First-principles data

Q: What does AM05 give for triclinic ordered Mg0.25Zn0.625Cd0.125O [P1] (remark: doubtful: it includes the strain energy of another functional's geometry)?
A: The energy of mixing from MgZn3O4 and MgCd3O4 in the Cmc21 structure is 11.40 meV/atom.

Q: What does PBE+D3(BJ) give for a two-dimensional (2D) nanosheet of monoclinic CdSbSe3 [C2/m] (2-layer stack) (remark: doubtful: the cells may differ in a second way, such as a distortion that only some of them made, so their differences needn't come from the stated change)?
A: The ionization potential is 5.79 eV.

Q: What does DFT (PBEsol) give for monoclinic InGaAl4As4Sb2 [Cm]?
A: The mean electron mass is 0.08 electron masses.

Task: estimate the DFT (PBEsol) result for neutral antisite C on the W sublattice (CW) in rhombohedral WSiC2 [R3m] (cell size N_atoms = 28).
Answer: density of states within about 0.4 eV of the Fermi level 0.381 states/eV per atom

Task: estimate the DFT (PBEsol) result for o-ZrRuP.
Answer: lattice constant a 6.400 Å, lattice constant b 3.852 Å, lattice constant c 7.280 Å, density 8.263 g/cm³, mean distance to the nearest neighbour 2.501 Å and shortest distance between two atoms 2.386 Å
In experiments on it, a = 6.401, b = 3.868, c = 7.32 Å (on the paper's own axes).

Q: What does PBE+D3(BJ) give for a Ta substitutional on Hf (Ta_Hf) in trigonal HfVS4 [P-3m1] (1 out of 4)?
A: The substitution energy is 1.30 eV.

Q: What does MACE-MPA-0 (machine-learned potential) give for a (001)-oriented monoclinic AlPO4 surface [P21] (thickness t = 13.5 Å)?
A: The surface energy is 0.98 J/m².

Task: estimate the GFN1-xTB (tight binding) result for a Sb substitutional on Ge (SbGe) (site 3 of 3) in orthorhombic ordered Ge0.75Si0.25 [Pmm2] (biaxial ε∥ = -3% in (100) ({110} in cubic indices), 1/48 substitution).
Answer: theoretical gap between filled and empty levels 0.000 eV

Q: What does r2SCAN meta-GGA give for a (110)-oriented B2 CoAl surface (thickness t = 6.0 Å)?
A: The work function is 4.87 eV.

Task: estimate the r2SCAN meta-GGA result for the neutral H vacancy (VH) in orthorhombic NaH2N (cell size N_atoms = 32) (remark: doubtful).
Answer: largest spin moment on one atom 0.600 μB

Task: estimate the optB88-vdW result for the neutral Se vacancy (VSe) (next to 3 Mo) in hexagonal TaMoSe4 [P-6m2] (-0.75% biaxial (0001) strain, 24-atom supercell, elemental reference states) (remark: doubtful: it includes the strain energy of another functional's geometry).
Answer: defect formation energy 2.91 eV

Q: What does DFT (PBE) give for a (10-10) film of AuCuSn2 (about 7 Å thick)?
A: The density of states within about 0.2 eV of the Fermi level is 0.651 states/eV per atom.

Task: estimate the DFT (PBE) result for a (11-20)-oriented trigonal Sr2PH surface [P3m1] (thickness t = 4.4 Å) (remark: doubtful: it includes the strain energy of another functional's geometry).
Answer: surface energy 0.50 J/m²

Task: estimate the DFT (PBEsol) result for a (100)-oriented orthorhombic TiSi surface [Cmmm] (thickness t = 10.8 Å).
Answer: surface energy 1.75 J/m²

Task: estimate the DFT (PBEsol) result for Al substituting for Ga in Sc2GaN3 [P-3m1] (1 in 4).
Answer: lattice constant a 3.116 Å, lattice constant c 7.498 Å, mean distance from the doped site to its 6 nearest neighbours 2.114 Å and change in volume per atom -0.827 %

Task: estimate the EAM (force field) result for rhombohedral PtAgCu3 [R3m].
Answer: elastic constant C44 32.18 GPa, Poisson's ratio (Hill average) 0.379, longitudinal speed of sound in a polycrystal 3.968 km/s, transverse speed of sound in a polycrystal 1.754 km/s and elastic Debye temperature 247.4 K

Q: What does DFT (PBE) give for SrCaW2O8 [I-4]?
A: The volume is 14.3 Å³ per atom.

Q: What does DFT (PBEsol) give for S substituting for F in rock-salt NaF [Fm-3m] (1 in 16)?
A: The lattice constant a is 4.726 Å, the mean distance from the doped site to its 6 nearest neighbours is 2.568 Å and the change in volume per atom is 6.534 %.

Task: estimate the DFT (PBEsol) result for the (11-20) surface of In4AlP3As2 [R3m] (6.2 Å film).
Answer: ionization potential 5.22 eV

Q: What does WC give for a (001)-oriented face-centered cubic Zr surface (thickness t = 4.5 Å) (remark: doubtful: it includes the strain energy of another functional's geometry)?
A: The surface energy is 1.42 J/m².
When Zr (α (hcp), P63/mmc) is measured, the mean surface energy is 1.9 J/m².

Q: What does MS2 give for a (0001)-oriented trigonal MnCo2 surface [P-3m1] (thickness t = 11.9 Å) (remark: doubtful)?
A: The density of states at the Fermi level is 1.307 states/eV per atom.

Task: estimate the HSE06@PBE result for a (001)-oriented monoclinic ZnWO4 surface [P2/c] (thickness t = 7.5 Å).
Answer: electron affinity 4.27 eV

Q: What does DFT (PBEsol) give for HfSnW2O10 [Pm]?
A: The theoretical band gap is 1.64 eV.

Task: estimate the DFT (PBEsol) result for cubic Cs4SnPb3F12 [Im-3m].
Answer: hole mass (harmonic mean over directions) 0.295 m_e

Task: estimate the r2SCAN meta-GGA result for a B substitutional on C (BC) (site 1 of 5) in trigonal SiC [P3m1] (1 out of 20).
Answer: theoretical widest gap near the Fermi level 1.358 eV and theoretical gap between filled and empty levels 0.000 eV
When undoped SiC (4H, P63mc) is measured, the band gap is 3.3 eV (indirect).

Q: What does LAK give for a Ta substitutional on Lu (TaLu) in cubic LuFe2 [Fd-3m] (25% Ta-doped) (remark: doubtful: the cell isn't fully relaxed)?
A: The density of states within about 0.4 eV of the Fermi level is 0.509 states/eV per atom, the spin polarisation near the Fermi level is -22.97 %, the net spin moment of the cell is 14.24 μB and the largest spin moment on one atom is 2.680 μB.

Q: What does r2SCAN meta-GGA give for a P substitutional on Se (PSe) in tetragonal ordered MgS0.5Se0.5 [P-4m2] (1 out of 8)?
A: The lattice constant a is 4.069 Å, the lattice constant c is 5.866 Å, the mean distance from the doped site to its 4 nearest neighbours is 2.527 Å and the change in volume per atom is -0.165 %.

Q: What does HSEsol give for Cu substituting for Zn (site 1 of 3) in MgCd3Zn4O8 [Cm] (12.5% Cu)?
A: The theoretical widest gap near the Fermi level is 1.862 eV, the theoretical gap between filled and empty levels is 1.862 eV, the net spin moment of the cell is 1 μB and the largest spin moment on one atom is 0.748 μB.

Q: What does DFT (PBEsol) give for a (001)-oriented orthorhombic NiGe surface [Pnma] (thickness t = 8.6 Å)?
A: The mean distance to the nearest neighbour is 2.331 Å, the distance between the film's outermost nuclei is 7.507 Å and the shortest distance between two atoms is 2.319 Å.

Task: estimate the DFT (PBEsol) result for a Se substitutional on N (SeN) (site 3 of 4) in α-Si3N4 (1 out of 16).
Answer: theoretical widest gap near the Fermi level 2.010 eV and theoretical gap between filled and empty levels 0.420 eV
Experiment gives undoped Si3N4 (P31c) an optical gap of 5.6 eV (powder, diffuse reflectance edge).

Q: What does DFT-LDA give for the neutral In self-interstitial (In_i) in trigonal In5AlP4As2 [P3m1] (pure-element reservoirs, 36-atom supercell) (remark: doubtful: it includes the strain energy of another functional's geometry)?
A: The defect formation energy is 2.03 eV.

Task: estimate the DFT (PBEsol) result for trigonal ordered Ge0.25Si0.75 [P3m1].
Answer: volume 20.7 Å³ per atom